1. marcasite-type RuSb2 in Pnnm: PBEsol volume per atom 21 Å³/atom; vs lab value: volume = 21.05 Å³/atom (diffraction)